Simulation summary

We ran PET-MAD-S 1.6 (machine-learned potential) on tetragonal Lu$_2$CrO$_6$ (I$\bar{4}$2m) (+1.5% shear strain between [110] and [001]) and found that its strain-induced change in total energy is 0.174 meV per atom and its σ$_{shear}$ is 0.280 GPa.

We ran PBEsol on orthorhombic TaNi$_3$ (Fmmm) and found that its θ$_D$ from elastic constants is 425.2 K.

We ran PET-OMat-S+D3(BJ) (machine-learned potential) on Y2H2SeS3 (Pm) (-0.75% uniaxial strain along [010]) and found that its softest optical mode frequency at q = 0 (negative if unstable) is 48.82 cm⁻¹.

When monoclinic ordered Cd$_{0.25}$Hg$_{0.75}$Se$_{0.5}$S$_{0.25}$Te$_{0.25}$ (Cm) is calculated with PET-MAD-S 1.6 (machine-learned potential), the V/N is 30.0 Å³ per atom.

When orthorhombic BaCu$_3$O$_4$ (Cmmm) (+3% biaxial strain in the (010) plane, other dimensions held) is calculated with r2SCAN, the average nearest-neighbor distance is 2.056 Å, the d$_{min}$(Ba–first shell) is 2.880 Å and the longest Ba–X distance (X = first-shell neighbor) is 2.880 Å.

We ran r2SCAN on monoclinic wolframite scandium niobate (+1% uniaxial strain along [001]) and found that its theoretical band gap is 3.99 eV. Experimentally, unstrained ScNbO4 (monoclinic wolframite-type, P2/c) has a band gap of 4.8 eV (powder, UV-vis diffuse reflectance).

We ran r²SCAN+D3(BJ)-ATM on monoclinic Li$_5$NbO$_5$ (C2/m) and found that its formation energy from the elements is -2.49 eV atom⁻¹.

When Cs2K3ClI4 (Immm) is calculated with PBEsol, the harmonic average of the effective mass of holes over crystal directions is 1.565 m0, the shear modulus (VRH average) is 5.56 GPa, the Hill Young's modulus E$_H$ is 14.40 GPa, the max. Γ phonon freq. (computed cell) is 137.4 cm⁻¹, the Poisson's ratio (Hill) is 0.295 and the aggregate compressional wave velocity V$_P$ is 2.389 km s⁻¹.

We ran PET-OMAD-S (machine-learned potential) on Al3PAsSb (P3m1) and found that its V/N is 23.9 Å³ per atom.

When tetragonal ZnTl$_2$SiSe$_4$ (I$\bar{4}$2m) is calculated with PET-OMat-S (machine-learned potential), the formation energy from the elements is -0.52 eV atom⁻¹.

When RbMgBi (P4/nmm) (-1.5% biaxial strain in the (110) plane) is calculated with HSE06 (remark: without LO-TO splitting), the highest-frequency Γ mode without LO–TO splitting is 248 cm⁻¹.

We ran rSCAN on rhombohedral Ba$_2$SrW$_2$O$_9$ (R$\bar{3}$m) and found that its theoretical smallest valence-to-conduction band gap at the same k-point is 3.154 eV.

We ran PBEsol on AlAu₂Ce (Fm3̄m) (remark: doubtful: the average over energy may be far from the value at the Fermi level itself, and can even change the other way) and found that its density of states within about 0.2 eV of the Fermi energy is 1.455 states/eV per atom.

We ran HSE06 on Ag3PS4 (P-43m) and found that its cell length a is 5.620 Å, its mass density is 4.518 g/cc, its average nearest-neighbor distance is 2.255 Å, its d$_{min}$(Ag–first shell) is 2.583 Å and its longest Ag–X distance (X = first-shell neighbor) is 2.583 Å.

We ran PBEsol on triclinic ordered CuGa$_{0.5}$Al$_{0.5}$S$_{1.5}$Se$_{0.5}$ (P1) and found that its transverse acoustic velocity v$_T$ in polycrystalline form is 2.836 km s⁻¹ and its θ$_D$ from elastic constants is 354.8 K.

When tetragonal ordered MnRu$_2$Al$_{1.5}$In$_{1.5}$ (I4/mmm) is calculated with r2SCAN (remark: doubtful: two programs disagree under PBEsol), the net magnetic moment μ is 0.62 μ_B/atom.

We ran HSE06 on Pd2AuZn3 (P4/mmm) and found that its single-crystal elastic constant C33 is 164.3 GPa, its single-crystal elastic constant C44 is 73.68 GPa, its Poisson's ratio (Hill) is 0.336, its aggregate compressional wave velocity V$_P$ is 4.228 km s⁻¹, its transverse acoustic velocity v$_T$ in polycrystalline form is 2.100 km s⁻¹ and its θ$_D$ from elastic constants is 286.0 K.

We ran MS0 on trigonal Pt$_2$ZnGa$_2$ (P$\bar{3}$m1) and found that its formation energy from the elements is -0.64 eV atom⁻¹.

When monoclinic YInCu$_2$Te$_4$ (P2/m) is calculated with PET-OMat-S (machine-learned potential), the formation energy from the elements is -0.49 eV atom⁻¹.

We ran HSE06 on orthorhombic ordered Cd$_{0.5}$Zn$_{0.5}$Se$_{0.5}$Te$_{0.5}$ (Pmm2) and found that its theoretical band gap is 1.45 eV.

We ran r2SCAN on tetragonal BaMnAs (P4/nmm) (remark: doubtful: it relaxed to a cell whose proportions differ from the given one's by over 8%) and found that its single-crystal elastic constant C13 is 11.18 GPa, its single-crystal elastic constant C33 is 26.66 GPa, its single-crystal elastic constant C44 is 6.64 GPa, its highest spin moment of any atom is 4.201 Bohr magnetons and its Poisson's ratio (Hill) is 0.249.

When rhombohedral Y$_2$PtTe (R3m) is calculated with PET-OMat-S (machine-learned potential) (remark: without LO-TO splitting), the highest-frequency Γ mode without LO–TO splitting is 183 cm⁻¹.

When cubic Ca$_4$Te$_3$O (Pm$\bar{3}$m) is calculated with HSE06, the theoretical band gap is 2.39 eV.

When cubic MnIn (Pm$\bar{3}$m) is calculated with r2SCAN (remark: not the ground state), the net magnetic moment μ is 0.00 μ_B/atom.

When hexagonal Ti$_6$InSn (P$\bar{6}$m2) is calculated with PBEsol, the formation energy from the elements is -0.27 eV atom⁻¹.

We ran LDA on Cu6S2Se (I4/mmm) and found that its formation energy from the elements is -0.04 eV atom⁻¹.

We ran PBEsol+DMFT on trigonal TiMnTe$_4$ (P$\bar{3}$m1) and found that its largest screened d-shell local moment in the paramagnetic phase is 3.093 Bohr magnetons and its largest unscreened (instantaneous) d-shell local moment is 3.327 Bohr magnetons.

We ran r2SCAN on Mg3STe2 (P-3m1) (+2% biaxial strain in the (10-10) plane, other dimensions held) and found that its strain-induced change in total energy is 7.633 meV per atom and its average in-plane stress (tensile positive) is 2.502 GPa.

We ran PET-MAD-S 1.6 (machine-learned potential) on orthorhombic ordered Ba$_{0.5}$Sr$_{0.5}$LaAu$_4$ (Immm) (remark: without LO-TO splitting) and found that its highest-frequency Γ mode without LO–TO splitting is 130 cm⁻¹.

We ran HISS on tetragonal B$_4$CO$_4$ (I$\bar{4}$) and found that its V/N is 6.5 Å³ per atom.

We ran r2SCAN on orthorhombic ordered Ga$_{0.125}$Al$_{0.875}$N (Cmmm) (-2% biaxial strain in the (001) plane) and found that its V/N is 8.1 Å³ per atom.

We ran EAM (force field) on tetragonal PtPd$_2$Cu (P4/mmm) and found that its V/N is 13.9 Å³ per atom.